First-principles data

Ag$_{2}$Mn [#129]; HSE06 (remark: not the ground state; doubtful); V/N 17.8 Å3/atom
AuLaPdY [#216]; OFR2; V/N 23.4 Å3/atom
ScAl5N6 [P31m]; PBEsol; V/N 11.0 Å3/atom
Ag$_{2}$LaNi$_{3}$ [#65]; r²SCAN+rVV10; V/N 16.5 Å3/atom
As$_{3}$B$_{4}$Ga$_{2}$Sb$_{3}$ [#156], under biaxial strain of -1% in the (0001) plane; r2SCAN; V/N 18.6 Å3/atom
LaAl3 [Pmmn]; SOGGA; V/N 21.3 Å3/atom
Pd$_{3}$Ti$_{2}$ [#12]; PET-OMat-S (machine-learned potential); V/N 15.6 Å3/atom; vs experiment: Pd3Ti2 (Cmcm): volume = 15.33 Å³/atom (diffraction)
AgZnZr$_{2}$ [#123]; HSE06; V/N 19.3 Å3/atom
Cu$_{4}$Hg [#87], uniaxially strained by +1% along [110]; PBEsol; V/N 13.1 Å3/atom
B$_{3}$RbS$_{5}$ [#1]; r2SCAN; V/N 22.1 Å3/atom
AlGa$_{4}$Sb$_{6}$Sc [#156]; r2SCAN; V/N 30.0 Å3/atom
Mg$_{4}$S$_{2}$SeTe [#38]; r²SCAN+rVV10; V/N 25.8 Å3/atom
tricobalt nitride [#187]; PET-OMat-S (machine-learned potential); V/N 9.6 Å3/atom
ClI$_{2}$Rb$_{3}$ [#71]; r²SCAN+D3(BJ)-ATM; V/N 44.6 Å3/atom
Ba$_{2}$Bi$_{3}$PZn$_{4}$ [#21]; PET-MAD-S 1.6 (machine-learned potential) (remark: doubtful: it relaxed to a cell whose proportions differ from the given one's by over 8%); V/N 26.3 Å3/atom
Al$_{2}$GaSb$_{3}$ [#119]; PBEsol+D3; V/N 28.9 Å3/atom
AgPSr [#194]; revTPSS; V/N 23.0 Å3/atom; vs experiment: volume = 23.09 Å³/atom (diffraction)
antiperovskite HNa$_{3}$Te; r2SCAN; V/N 20.9 Å3/atom
H$_{2}$HfSe [#31], uniaxially strained by -1% along [100]; PBEsol; V/N 11.5 Å3/atom
Cd$_{3}$GaLa$_{4}$ [#166]; HSEsol+SOC; V/N 28.6 Å3/atom
AlCuSc$_{2}$ [#123]; PBEsol; V/N 17.8 Å3/atom
Ni$_{3}$Sb [#139]; r2SCAN; V/N 12.6 Å3/atom; vs experiment: Ni3Sb (Pmmn): volume = 13.02 Å³/atom (diffraction)
cubic rhenium trioxide, P = 12 GPa; PBEsol; V/N 12.6 Å3/atom; vs experiment: ReO3 (Pm-3m) at ambient pressure: volume = 13.02 Å³/atom (diffraction)
InN$_{6}$Sc$_{2}$Y$_{3}$ [#12], uniaxially strained by +1.2% along [010]; r2SCAN; V/N 13.4 Å3/atom